Calculated properties

[HSE06@PBE] tetragonal LiBO2, +1.5% biaxial strain in the (001) plane, other dimensions held: calculated bandgap = 9.2 eV; vs experiment: unstrained LiBO2 (P21/c): optical gap 7.56 eV (vacuum-UV transmission cutoff)
[HSE06@PBE] c-BN, +3% biaxial strain in the (001) plane, other dimensions held: calculated Eg^dir = 10.00 eV; vs experiment: BN (hexagonal (layered), P63/mmc): smallest direct gap 6.42 eV (film, 300 K, photocurrent excitation spectroscopy)